C₁₂H₃₆Cl₃CrO₆S₆ (R3̄, no. 148) by r2SCAN+rVV10 => volume 10.2 Å³ per atom
C₅H₆O₇U (P2₁, no. 4) by r2SCAN+rVV10 => volume 10.6 Å³ per atom
Na₄Ge₂S₅ (P1̄, no. 2) by DFT (r2SCAN) => volume 22.2 Å³ per atom
Sr₂La₃CuFe₄O₁₅ (R3̄m, no. 166) by r2SCAN+U => volume 11.7 Å³ per atom
ScTaSn (P4/nmm, no. 129) by DFT (r2SCAN) => volume 21.5 Å³ per atom
Rh₃Ir₂Pt₄ (C2/m, no. 12) by DFT (r2SCAN) => volume 14.5 Å³ per atom
Li₈NpTe₆ (R3̄, no. 148) by r2SCAN+rVV10 => volume 24.9 Å³ per atom
Sc₂Co₃Ni (R3̄m, no. 166) by DFT (r2SCAN) => volume 13.7 Å³ per atom
Na3Li2PuO6 (C2/m) by r2SCAN+U => volume 11.2 Å³ per atom
La₅PdAg₂ (Pbam, no. 55) by DFT (r2SCAN) => volume 29.8 Å³ per atom
Rb₂NaPbF₆ (I4/m, no. 87) by DFT (r2SCAN) => volume 17.7 Å³ per atom
Y₃Fe₂Ni₄ (C2/m, no. 12) by DFT (r2SCAN) => volume 17.4 Å³ per atom
Al5O8 (P63mc) by DFT (r2SCAN) => volume 9.1 Å³ per atom
Sc₂Pd₂Sn (P4/mbm, no. 127) by DFT (r2SCAN) => volume 18.9 Å³ per atom
BaPtGa₃ (Cmcm, no. 63) by DFT (r2SCAN) => volume 21.7 Å³ per atom
Hf₃TiIn₄ (Pmna, no. 53) by DFT (r2SCAN) => volume 21.3 Å³ per atom
Y₃Mg₃RhPdCu (P6̄, no. 174) by DFT (r2SCAN) => volume 21.1 Å³ per atom
ScNi2In (Pmma) by DFT (r2SCAN) => volume 16.1 Å³ per atom
Ca6AuN3Br2 (P-3m1) by DFT (r2SCAN) => volume 20.3 Å³ per atom
Gd₃Zn₁₁ (Immm, no. 71) by DFT (r2SCAN) => volume 17.7 Å³ per atom [measured: volume 18.25 Å³/atom (diffraction)]
Ni₂Zn (C2/m, no. 12) by DFT (r2SCAN) => volume 11.2 Å³ per atom
La₃Co₂ (R3̄c, no. 167) by DFT (r2SCAN) => volume 26.8 Å³ per atom
Na₂NpN₃ (C2/m, no. 12) by DFT (r2SCAN) => volume 14.0 Å³ per atom
FeCoAl12 (Amm2) by DFT (r2SCAN) => volume 14.7 Å³ per atom
CaAu₄Al₂ (I4/mmm, no. 139) by DFT (r2SCAN) => volume 18.2 Å³ per atom
Y12Ni5Ga (Immm) by DFT (r2SCAN) => volume 24.4 Å³ per atom
Na₂MnAuBr₆ (P1, no. 1) by r2SCAN+U+rVV10 => volume 27.7 Å³ per atom
Ba₂CePoO₆ (R3̄, no. 148) by DFT (r2SCAN) => volume 17.1 Å³ per atom
W2Ni3Si (P63/mmc) by DFT (r2SCAN) => volume 12.0 Å³ per atom
ilmenite silver metaantimonate by DFT (r2SCAN) => volume 13.8 Å³ per atom [measured: AgSbO3 (Fd-3m): volume 13.44 Å³/atom (298 K, diffraction)]
YMn₂AsN (Cmcm, no. 63) by DFT (r2SCAN) => volume 15.0 Å³ per atom
KAgPuCl₆ (P3̄1c, no. 163) by r2SCAN+rVV10 => volume 30.0 Å³ per atom